TlTaSBr4 (space group C2) by HSE => calculated band gap 2.83 eV
AgF2 (space group I4/mcm) by r²SCAN => calculated band gap 0.18 eV; vs experiment: AgF2 (alpha-AgF2, Pbca): band gap = 2.2 eV (ceramic, spectroscopic ellipsometry)
B2 strontium sulphide by HSE => calculated band gap 2.74 eV; vs experiment: SrS (Fm-3m): band gap = 4.1 eV (298 K)
Sr7Y6SeF30 (space group R-3) by r²SCAN => calculated band gap 5.58 eV